Compound; Symmetry; System; experiment; Theory; Remark; Result
Ga2AlPSb2; P3m1, #156; -; -; PBE; -; "crystal density 4.519 g/cc; average nearest-neighbor distance 2.536 angstrom; a 4.246 angstrom; c-axis length 10.38 angstrom; average distance from the P site to its 4 nearest neighbors 2.504 angstrom"
ScInO3; R32, #155; -; -; HSE06; -; calculated E_gap 4.53 eV
Sr2ZnTeO6; C2/m, #12; -0.75% (001) biaxial strain; -; PBEsol; -; "longest Sr–X distance (X = first-shell neighbor) 2.608 angstrom; relative change in the (001) interplanar spacing 0.592 %"
rock-salt SnTe; Fm-3m, #225; +1.5% (001) biaxial strain; unstrained SnTe (Fm-3m): volume = 31.45 Å³/atom (diffraction); PBE; -; average volume per atom 33.7 A^3/atom
LaZrNO2; Pmma, #51; -; -; PBEsol; -; enthalpy of formation -2.75 eV/atom
Ga2AlN3; Cm, #8; -1.5% (001) biaxial strain; -; MACE-MPA-0 (machine-learned potential); -; average volume per atom 11.1 A^3/atom
NiAs-type SnCu; -; -4.5% uniaxial deformation along [0001]; unstrained SnCu (P63/mmc): volume = 19.33 Å³/atom (diffraction); r²SCAN+SOC; -; average volume per atom 18.1 A^3/atom
CdZnSSe; Pmm2, #25; -1.6% uniaxial deformation along [001]; -; PET-MAD-S 1.6 (machine-learned potential); -; min. optical phonon freq. at Γ (imag. as negative) 63.69 cm^-1
Ge2SSe; -; sheet, in-plane strain: +2.4%, biaxial; -; PET-MAD-S 1.6 (machine-learned potential); "doubtful: it relaxed to a cell whose proportions differ from the given one's by over 8%; without LO-TO splitting"; ω_max(Γ) 324 cm^-1
tetragonal AgGaS2; -; (001) biaxial strain, ε∥ = +3%, ε⊥ = 0; -; PET-OMat-S (machine-learned potential); -; "E_strained − E_unstrained 14.98 meV/atom; ⟨σ∥⟩ (tension positive) 3.397 GPa"
CaC2-II; C2/c, #15; -; CaC2 (tetragonal, I4/mmm): formation enthalpy = -14.1 kcal/mol; LDA; -; enthalpy of formation 0.09 eV/atom
Sr3Ru2O7; I4/mmm; -; volume = 12.96 Å³/atom (diffraction); PBEsol; -; average volume per atom 12.9 A^3/atom
SiGe5N8; Pm, #6; +2.4% (001) biaxial strain; -; TPSS; -; conduction-band effective mass 0.26 m_0
PtCuAl; Imm2, #44; -; -; PET-OMat-S (machine-learned potential); without LO-TO splitting; ω_max(Γ) 273 cm^-1
KLiTe; P4/nmm, #129; +2% (001) biaxial strain; -; PBE; -; min. optical phonon freq. at Γ (imag. as negative) 68.06 cm^-1
MoVSn2Se8; P2/m, #10; at a pressure of 2 GPa; -; rev-vdW-DF2; -; calculated E_gap 0.00 eV
AgBiO2; P4mm, #99; -; -; LDA; without LO-TO splitting; ω_max(Γ) 389 cm^-1
MAX-phase Ti2AlN; -; -; -; SevenNet-0 (machine-learned potential); -; average volume per atom 13.3 A^3/atom
Sc6Co2In; Immm, #71; -; -; PBE; -; "a 8.839 angstrom; length of lattice vector b 8.885 angstrom; c-axis length 9.348 angstrom"
Ni3Cu; I4/mmm, #139; -; -; PW91; -; "electronic density of states near the Fermi level (within about 0.2 eV) 1.188 states/eV per atom; average Fermi velocity 2.189 10⁵ m/s; electron spin polarization in an energy window around EF -65.94 %; largest atomic spin magnetic moment 0.545 μB"
PtPd2NiGe4; Pm, #6; -; -; r2SCAN; -; electronic density of states near the Fermi level (within about 0.2 eV) 0.289 states/eV per atom
SnSi2Ge3; I-4m2, #119; -; -; MACE-MPA-0 (machine-learned potential); -; min. optical phonon freq. at Γ (imag. as negative) 68.20 cm^-1
ZrWC2; P-6m2, #187; +1% (0001) biaxial strain; -; PET-OMat-S (machine-learned potential); -; average volume per atom 12.0 A^3/atom
CrNbSe4; P-6m2, #187; -; -; rVV10; doubtful; min. optical phonon freq. at Γ (imag. as negative) 20.49 cm^-1